Computed values

DFT (r2SCAN) run on HfTi₂NbSi₄ [Pmmm], +2.4% (001) biaxial strain finished: longest Nb bond length in the first coordination shell = 2.968 Å, (001) out-of-plane strain = -2.233 %
DFT (PBE) run on HfTiZr₂O₈ [I-42m], uniaxial ε_[001] = +1.5%, ε⊥ = 0 finished: me* = 2.96 m0
DFT (PBE) run on ScPb2BiO6 [Imm2] finished: volume per atom = 15.1 Å3/atom
PET-OMAD-S+D3(BJ) (machine-learned potential) run on MgCdZnS₃ [P3m1] finished: volume per atom = 21.5 Å3/atom
SevenNet-l3i5 (machine-learned potential) run on Ni₂AgSn₂ [P3m1] finished: ΔEf = -0.15 eV per atom
RPBE run on LiTi₂O₄ spinel finished: volume per atom = 11.1 Å3/atom [experiment: volume 10.55 Å³/atom (diffraction)]
DFT (PBEsol) run on Tl₆SiGeF₁₄ [Cmmm], pressurized to 3 GPa finished: volume per atom = 15.5 Å3/atom
SCAN run on ordered Sn₀.₃₇₅Si₀.₆₂₅ [P3m1], lattice parameters set to Ge₃Si₅ values finished: mean density of states in a window of roughly ±0.2 eV centred on EF = 0.095 states/eV per atom